Simulation summary

[GGA-PBEsol] tetragonal MgTaNbO₆ [P4₂nm]: lattice constant a = 4.726 Å, unit-cell parameter c = 9.165 Å, crystal density = 6.395 g/cm3, average nearest-neighbor distance = 1.988 Å, minimum distance from Mg to its nearest neighbors = 2.073 Å, distance from Mg to its farthest first-shell neighbor = 2.103 Å
[r²SCAN] cubic TiRuTe [F4̄3m], +3% biaxial strain in the (111) plane: lattice constant a = 6.172 Å, crystal density = 7.828 g/cm3, average nearest-neighbor distance = 2.584 Å, minimum distance from Ru to its nearest neighbors = 2.553 Å, distance from Ru to its farthest first-shell neighbor = 2.712 Å, out-of-plane strain ε_⊥ for the (111) orientation = -2.840 %
[PBE+D3(BJ)] trigonal Mo₄S₄Se₃Te [P3m1], +0.75% biaxial strain in the (0001) plane: lattice constant a = 3.261 Å, unit-cell parameter c = 24.93 Å, crystal density = 6.341 g/cm3, average nearest-neighbor distance = 2.467 Å, minimum distance from S to its nearest neighbors = 2.405 Å, distance from S to its farthest first-shell neighbor = 2.417 Å
[GGA-PBE] trigonal InAlN₂ [P3m1], -1% uniaxial strain along [0001]: lattice constant a = 3.345 Å, unit-cell parameter c = 5.445 Å, crystal density = 5.345 g/cm3, average nearest-neighbor distance = 1.962 Å, minimum distance from In to its nearest neighbors = 2.111 Å, distance from In to its farthest first-shell neighbor = 2.193 Å
[GGA-PBEsol] tetragonal CaN₂ [I4/mmm]: lattice constant a = 3.545 Å, unit-cell parameter c = 5.902 Å, crystal density = 3.048 g/cm3, average nearest-neighbor distance = 1.610 Å [measured: a = 3.575, c = 5.984 Å (298 K, powder X-ray diffraction)]
[r²SCAN] orthorhombic TaVWN₃ [Amm2], +1.2% uniaxial strain along [001]: lattice constant a = 2.803 Å, b-axis lattice constant = 2.854 Å, unit-cell parameter c = 14.98 Å, crystal density = 12.69 g/cm3, average nearest-neighbor distance = 2.159 Å, minimum distance from Ta to its nearest neighbors = 2.168 Å
[GGA-PBEsol] PdNiSn2 [Pmc21], -1.5% uniaxial strain along [010]: lattice constant a = 3.858 Å, b-axis lattice constant = 6.126 Å, unit-cell parameter c = 5.966 Å, crystal density = 9.482 g/cm3, average nearest-neighbor distance = 2.576 Å, minimum distance from Sn to its nearest neighbors = 2.550 Å
[GGA-PBE] tetragonal SrNaInHg [P4/nmm]: lattice constant a = 5.438 Å, unit-cell parameter c = 8.173 Å, crystal density = 5.853 g/cm3, average nearest-neighbor distance = 3.377 Å
[GGA-PBEsol] tetragonal Ba₂ZrTiO₆ [P4/mmm], -0.75% uniaxial strain along [110]: lattice constant a = 4.089 Å, unit-cell parameter c = 8.143 Å, crystal density = 6.219 g/cm3, average nearest-neighbor distance = 2.169 Å, minimum distance from Ba to its nearest neighbors = 2.826 Å, distance from Ba to its farthest first-shell neighbor = 2.946 Å
[GGA-PBEsol] InAlSb2 [P-4m2], -1.5% biaxial strain in the (001) plane: lattice constant a = 4.406 Å, unit-cell parameter c = 6.402 Å, crystal density = 5.149 g/cm3, average nearest-neighbor distance = 2.694 Å, minimum distance from Al to its nearest neighbors = 2.665 Å, distance from Al to its farthest first-shell neighbor = 2.665 Å
[GGA-PBEsol] rhombohedral SnSi₄Ge₅ [R3m]: lattice constant a = 3.991 Å, unit-cell parameter c = 49.08 Å, crystal density = 4.372 g/cm3, average nearest-neighbor distance = 2.414 Å
[GGA-PBE] ZnGeO₃ ilmenite: lattice constant a = 5.045 Å, unit-cell parameter c = 14.08 Å, crystal density = 5.970 g/cm3, average nearest-neighbor distance = 1.926 Å, minimum distance from O to its nearest neighbors = 1.902 Å, distance from O to its farthest first-shell neighbor = 2.020 Å [measured: a = 4.957, c = 13.86 Å (ilmenite type, high-pressure phase)]